Simulation summary

LDA gives CsCl-type ZnTi a density of electronic states g(E) within roughly 0.4 eV on either side of the Fermi level of 0.786 states/eV per atom.
PBEsol predicts that MoW in Cmmm, no. 65 (under biaxial strain of -2% in the (100) plane) has a maximum distance from W to its first-shell neighbors of 2.703 angstrom and a lattice strain perpendicular to the (100) planes of 1.540 %.
Experimentally, HgSO4 (Pmn21) has a formation enthalpy of -707.5 kJ/mol (298 K). PW91 predicts that mercuric sulfate in Pmn2₁, no. 31 (remark: doubtful: it includes the strain energy of another functional's geometry) has a ΔE_f of -1.06 eV atom⁻¹.
r²SCAN+D3(BJ) predicts that Zn₂PBr in P3m1, no. 156 has a calculated band gap of 0.24 eV.
GFN1-xTB (tight binding) predicts that MoWNbS₆ in Cm, no. 8 has a density of electronic states g(E) within roughly 0.2 eV on either side of the Fermi level of 0.619 states/eV per atom.
PBEsol gives CrHfC₂ in P4/mmm, no. 123 (remark: not the ground state) a crystal density of 10.03 g/cc, a mean nearest-neighbour distance of 2.155 angstrom, a lattice parameter a of 3.127 angstrom, a unit cell dimension c of 4.311 angstrom and an average distance from the Cr site to its 6 nearest neighbors of 2.192 angstrom.
PBEsol predicts that Nb₂TaP₃ in Imm2, no. 44 (+0.75% shear deformation between [010] and [100]) has a calculated band gap of 0.00 eV.
PBE gives Ni₇VHf₂ in P1̄, no. 2 a volume of 12.8 Å³ per atom.
PBE predicts that NiCo₂Fe in P4/mmm, no. 123 (under biaxial strain of +0.5% in the (100) plane) has a magnetization M of 1.60 μ_B/atom.
PBE gives lithium tantalate in Cmcm, no. 63 an E − E(R3c) of 159.0 meV/atom.
PET-OMAD-S (machine-learned potential) predicts that ZnHgCd₂S₄ in P3m1, no. 156 (under biaxial strain of -1.6% in the (0001) plane) has a ΔE vs. the undeformed cell of 3.516 meV/atom and a mean in-plane stress (negative in compression) of -1.527 GPa.
PBE+D3(BJ) gives cadmium stannate in Pbam, no. 55 (remark: doubtful: it includes the strain energy of another functional's geometry) a ΔE_f of -1.27 eV atom⁻¹.
r2SCAN predicts that MgPbSeTe in R3m, no. 160 (remark: doubtful: it includes the strain energy of another functional's geometry) has a ΔE_f of -0.86 eV atom⁻¹.
When unstrained AlN (P63mc) is measured, the volume is 10.43 Å³/atom (diffraction). PET-MAD-S 1.6 (machine-learned potential) predicts that wurtzite aluminum nitride in P6₃mc, no. 186 (+1% axial strain in the [112̄0] direction) has a volume of 10.5 Å³ per atom.
PBE predicts that GaSc₃N₄ in Pm, no. 6 (constrained to the In₃GaN₄ lattice) has a mean nearest-neighbour distance of 2.097 angstrom and an average distance from the Sc site to its 4 nearest neighbors of 2.153 angstrom.
PBEsol predicts that Al₄PAs₃ in Pmm2, no. 25 (under biaxial strain of +1% in the (001) plane) (remark: doubtful) has an ε_s of 11.4.